* Bi2AlGa (11-20) surface (space group R3m), 6.7 Å thick film: r²SCAN electron work function 4.4 eV
* TaSe2 (space group Cmce), sheet, 3 layers: rev-vdW-DF2 electron work function 5.7 eV; vs measured: TaSe2 (P63/mmc): work function = 5.5 eV (film, 4 layers, in-situ ultraviolet photoemission)
* Al8W3, slab cut parallel to the (100) plane, approximately 13 Å in thickness, {320}-oriented in the parent tetragonal frame, cobalt in place of the outermost aluminum: r²SCAN (remark: doubtful: the cell isn't fully relaxed) electron work function 4.3 eV
* Sn6Rh4Ba (001) surface (space group I-42m), 4.8 Å thick film: vdW-DF3-opt2 electron work function 4.7 eV
* WSiC2 (11-20) surface (space group R3m), 7.7 Å thick film: LDA electron work function 4.8 eV
* Zr2MnRh (space group P4/mmm), (110) surface, 6.8 Å film: HISS (remark: doubtful) electron work function 4.0 eV
* Ti3V (space group Cmcm), (110) surface, 10.8 Å film: PBEsol electron work function 3.4 eV
* Al6NiRh3 (11-20) surface (space group P3m1), 6.2 Å thick film: PBEsol electron work function 4.7 eV
* CrW2 (001) surface (space group Cmcm), 8.7 Å thick film: PBEsol electron work function 4.9 eV
* CaCo2SiP (space group I4mm), (100) surface, 5.7 Å film: v2-sregTM electron work function 4.0 eV
* Au3Ag2CuIn2 (space group Cm), (010) surface, 4.5 Å film: HSE06 electron work function 4.6 eV
* HfTa2N (space group P4/nmm), (100) surface, 6.5 Å film: PBEsol electron work function 3.8 eV
* MoZrN2 (10-10) surface (space group P31m), 15.1 Å thick film: PBEsol electron work function 3.5 eV
* CoLaBN (100) surface (space group P4/nmm), 16.6 Å thick film: BLYP electron work function 2.7 eV
* BaSrPdAg (space group F-43m), (110) surface, 13.5 Å film: MS1 electron work function 2.1 eV
* Al3NiCoIr (010) surface (space group Amm2), 6.2 Å thick film: HSE06 electron work function 4.9 eV
* HfPd2Au6, (100) film, about 12 Å thick (on the ordered crystal's own axes), with Cu for the outermost Au: PBEsol electron work function 4.6 eV
* manganese aluminum (110) surface (space group Pm-3m), 6.2 Å thick film: r2SCAN+rVV10 electron work function 4.6 eV
* NbW8, (100) film, about 10 Å thick: PBEsol electron work function 4.4 eV
* ZnMoZrHf (110) surface (space group F-43m), 9.3 Å thick film: r2SCAN+SOC electron work function 4.2 eV
* TaHfCN (11-20) surface (space group P3m1), 4.6 Å thick film: HSE06 electron work function 3.9 eV
* TaZrC, slab cut parallel to the (110) plane, approximately 9 Å thick, indexed in the ordered unit cell, with Ge on the outermost C sites: N12 electron work function 3.6 eV
* InAuPt2La3Mg2 (010) surface (space group Amm2), 13.2 Å thick film: r²SCAN electron work function 2.7 eV
* L21 SnCuRh2 (110) surface, 8.7 Å thick film: HSE06 electron work function 4.7 eV
* RhCo2Pt (space group I-4m2), (100) surface, 7.4 Å film: HSE06 electron work function 4.5 eV
* GaCuAu4 (010) surface (space group Cmmm), 10.9 Å thick film: AM05 electron work function 4.5 eV
* PdCa2H4 (100) surface (space group I4/mmm), 8.8 Å thick film: SCAN electron work function 3.5 eV
* Co6HfSi6 (10-11) surface (space group P6/mmm), 11.0 Å thick film: r²SCAN electron work function 5.0 eV
* Sn2CdAs2 (11-20) surface (space group R-3m), 8.1 Å thick film: PBEsol electron work function 4.6 eV
* Pt4Co3Fe2 (001) surface (space group C2/m), 15.0 Å thick film: EV93 electron work function 3.9 eV
* Hf4AlC2Se (space group P-6m2), (11-20) surface, 8.3 Å film: r2SCAN+SOC electron work function 3.4 eV
* ZnPtRhTi (100) surface (space group I-4m2), 6.0 Å thick film: r²SCAN electron work function 4.5 eV